DFT results

## (0001)-oriented Co2 Li1 Sc1 Sn2 surface (space group P-3m1)
r²SCAN results
E_vac − EF: 3.11 eV

## CdZn3Sn4N8 (space group C2)
r²SCAN+rVV10 results
net spin moment: 0.00 μ_B/atom

## (010)-oriented La2 Pb5 Sn3 surface (space group Cmmm)
PET-MAD, on structures that it relaxed and DFT didn't results
remark: on (010), next to Pb
MLIP activation barrier Ea for H2O dissociation from the gas phase at MLIP-optimized geometries: 1.32 eV
activation energy for H2O* dissociation (ML potential energies and geometries): 1.53 eV
energy of the H2O dissociation transition state, optimised and evaluated with a machine-learned interatomic potential: 1.32 eV
dissociative adsorption energy of H2O with fragments on neighboring sites, relaxed and evaluated with a machine-learned potential: 0.89 eV

## KBa12Ir4 (space group Im-3)
r²SCAN+rVV10 results
net spin moment: 0.12 μ_B/atom

## Al1 Mg1 Sb1 Se1 (space group R3m)
r²SCAN+rVV10 results
shear modulus: 23 GPa
elastic modulus: 60 GPa

## (20-1)-oriented Ni2 O5 Zn1 surface (space group C2/m)
r²SCAN results
E_vac − EF: 5.87 eV

## LiAgHgGeSe4 (space group I-4)
r²SCAN+rVV10 results
bulk modulus: 45 GPa

## N4 Os1 Sr4 (space group P-1)
HSE results
computed Eg^dir: 0.62 eV
computed band gap in the presence of spin-orbit coupling: 0.54 eV

## (22-3)-oriented Ag2 Ca1 O4 Sn1 surface (space group C2/c)
r²SCAN+rVV10 results
surface energy per unit area: 1.07 J/m²

## Ag1 Li1 S3 Si1 (space group C2221)
r²SCAN+rVV10 results
bulk modulus: 52 GPa

## (001)-oriented calcium ferrite-type CaAl2O4 surface (space group Pnma)
r²SCAN results
surface energy per unit area: 1.73 J/m²

## B7 F64 Gd1 Sb8 (space group Cm)
r²SCAN+rVV10 results
ρ: 3.70 g/cm³
E_hull (compound itself excluded from the hull): 49 meV atom⁻¹
cohesive energy Ec: 4.30 eV per atom

## (221)-oriented Bi1 Pd1 surface (space group Cmc21)
r²SCAN results
surface energy per unit area: 0.64 J/m²

## (101)-oriented N1 Zr2 surface (space group I41/amd)
r²SCAN+rVV10 results
surface energy per unit area: 2.54 J/m²

## Ag1 F5 Sn1 (space group C2/c)
HSE results
computed bandgap energy: 3.27 eV

## LaInN2 (space group Pnma)
r²SCAN results
ρ: 7.55 g/cm³
E_hull (compound itself excluded from the hull): 2 meV atom⁻¹
cohesive energy Ec: 4.79 eV per atom

## S1 Se2 Zn3 (space group Imm2)
r²SCAN+rVV10 results
volume per atom: 21.4 Å³/atom

## Mo5 N6 (space group P63/mcm)
r²SCAN results
bulk modulus: 307 GPa

## Cu7S4 (space group P1), element: Cu, temperature: 600, vacancies: 0
PET-MAD corrected by r²SCAN, by classical dynamics results
log₁₀ D*_Cu (600 K, perfect crystal, value or upper limit): -5.25 log₁₀ of cm²/s
Arrhenius barrier E_act for Cu diffusion in the ideal crystal, by MD with a DFT-corrected force field: 0.22 eV

## Gd4NiHf2O12 (space group P-1)
r²SCAN results
net spin moment: 0.00 μ_B/atom

## ζ-V2O5 (space group C2/m)
HSE results
computed bandgap energy: 2.80 eV
measured: V2O5 (orthorhombic layered (Pmmn)): optical gap 2.38 eV (optical reflectance)

## Ga1 Li1 O4 Zn2 (space group Pmn21)
HSE results
computed Eg^dir: 3.71 eV
computed band gap in the presence of spin-orbit coupling: 3.71 eV

## Be1 Cu4 (space group I4/m)
r²SCAN results
ρ: 8.15 g/cm³
E_hull (compound itself excluded from the hull): 26 meV atom⁻¹
DOS at the Fermi level: 0.29 per eV per atom

## GaAl3N4 (space group Cm)
r²SCAN+rVV10 results
me*: 0.29 m_0

## Cu2 Si2 Ta1 (space group P-3m1)
r²SCAN results
ρ: 8.10 g/cm³
E_hull (compound itself excluded from the hull): 281 meV atom⁻¹
cohesive energy Ec: 5.04 eV per atom
DOS at the Fermi level: 0.38 per eV per atom

## (0001)-oriented Cs1 N4 Sc1 Zr2 surface (space group P63/mmc)
r²SCAN+rVV10 results
ionization potential: 1.23 eV

## B2 S4 Sr1 (space group Cccm), K dopant on a Sr site
the study of a defect (r²SCAN, against HSE06's band edges) results
defect formation energy at mid-gap under the most favorable growth conditions: 0.11 eV

## Ca3Mg3Te2O12 (space group Ia-3d)
r²SCAN+rVV10 results
bulk modulus: 114 GPa

## Al2 Ba1 (space group Imma)
r²SCAN results
net spin moment: 0.00 μ_B/atom

## Mg17 Os1 S18 (space group Pmmm)
r²SCAN+rVV10 results
volume per atom: 17.2 Å³/atom

## C1 Sc2 (space group R-3m)
r²SCAN+D4 results
formation enthalpy: -0.59 eV per atom

## O5 Os1 Rb2 (space group Pnma)
HSE results
computed Eg^dir: 3.18 eV